Computed values

r²SCAN+rVV10 gives Ca5Ga2Bi6 in Pbam, orthorhombic a formation enthalpy of -0.75 eV per atom.

r²SCAN+rVV10 gives CoIn24Si11S36 in P1, triclinic (remark: the magnetic order is undecided) a magnetic moment of 0.04 μB per atom.

r²SCAN+rVV10 predicts that Ca3Al3N5 in P-1, triclinic has an elastic shear modulus of 66 GPa and an E of 168 GPa.

r2SCAN gives Fe11Ir5 in P4/mmm a magnetic moment of 2.35 μB per atom.

r2SCAN gives TbAsTe in Pnma, orthorhombic a cell volume per atom of 25.7 Å3/atom.

r2SCAN predicts that the (10-11) surface of BaAgZn in P-6m2 has a γ_surf of 0.52 J/m^2.

r2SCAN gives CaRhIn4 in Pmma, orthorhombic a cell volume per atom of 23.0 Å3/atom.

r²SCAN+U gives Ca3MnV4(PO4)8 in C2/m, monoclinic a crystal density of 3.35 g/cm³ and an energy above the lowest-energy combination of other phases of 7 meV/atom.

HSE06 gives KZnPO4 in P21, monoclinic a calculated bandgap of 5.63 eV.

r2SCAN predicts that GdBi in Fm-3m has a maximum atomic magnetic moment μ_max of 7.10 Bohr magnetons, a μ_0M_s of 0.00 T, a magnitude of the spin polarization at the Fermi level of 0.00 % and an E(lowest non-FM order) − E(FM) of -11 meV per magnetic atom.

the Wannier-Mott model (on r²SCAN's masses and permittivity) gives Mg2HgS3 in Fdd2, orthorhombic (remark: by the Wannier-Mott model) a calculated exciton binding energy included in the optical gap of 0.11 eV.

HSEsol gives Cu2InAlTe4 in I-4, tetragonal a cell volume per atom of 28.1 Å3/atom.

r²SCAN+D4 gives Bi2Sb2S3 in R-3m, rhombohedral (NM calculation) a calculated bandgap of 0.00 eV.

When Bi2S3 (Pnma) is measured, the volume is 25.36 Å³/atom (diffraction). HSE06+D3 gives Bi2S3 in Pnma a cell volume per atom of 23.6 Å3/atom.

r2SCAN predicts that the (310) surface of Sc5GeTe4 in I4/m has a work function of 3.47 eV.

r²SCAN+U gives the neutral point defect Va_O in Na4Mn2Si3O10 in C2/c, monoclinic (O-rich limit) an energy of formation of 5.89 eV.

G0W0@r²SCAN (with r²SCAN's spin-orbit coupling added) gives stibnite Sb2S3 in Pnma, orthorhombic a calculated lowest direct energy gap at the G0W0 level including spin–orbit interaction of 1.93 eV and a calculated E_g,dir − E_g (G0W0+SOC) of 0.07 eV.

r2SCAN gives Ta3Te2 in I4/mmm, tetragonal an elastic shear modulus of 25 GPa and an E of 65 GPa.

r²SCAN+rVV10 predicts that NaCuHf2Se5 in Cmcm, orthorhombic has a crystal density of 6.74 g/cm³, an energy above the lowest-energy combination of other phases of -4 meV/atom and a cohesive energy E_c of 4.91 eV per atom.

r²SCAN+rVV10 gives Rb3Mg2Br7 in I4/mmm, tetragonal a magnetic moment of 0.00 μB per atom.

r2SCAN predicts that Ti4MoC5 in I4/m, tetragonal has a crystal density of 5.71 g/cm³, an energy above the lowest-energy combination of other phases of 25 meV/atom, a cohesive energy E_c of 7.07 eV per atom and a N(E_F) of 0.28 per eV per atom.

RPBE gives the (110) facet of WNi8 in I4/mmm, tetragonal an energy of oxygen adsorption with the revised Perdew–Burke–Ernzerhof (RPBE) functional of 0.064 eV.

r2SCAN gives Zr4AlN2 in Cmcm, orthorhombic an elongation ratio of the Wulff shape of 1.07, a flatness of the equilibrium crystal shape of 1.02, a surface area fraction of the dominant form on the equilibrium crystal shape of 34.4 %, a ⟨γ⟩_Wulff of 1.89 J/m^2, a formation energy of a 5 nm nanoparticle of -1.048 eV per atom and a particle sphericity from the Wulff construction of 0.94.

r2SCAN predicts that the (100) surface of BeCdGe2As4 in I-4 (remark: on (100), next to As and Be) has a dissociative adsorption barrier of gas-phase H2 (r2SCAN) of 0.882 eV, a r²SCAN co-adsorption energy of adjacent H2 fragments of 0.52 eV and a TS energy for H2 bond scission calculated with the r2SCAN meta-GGA of 0.88 eV.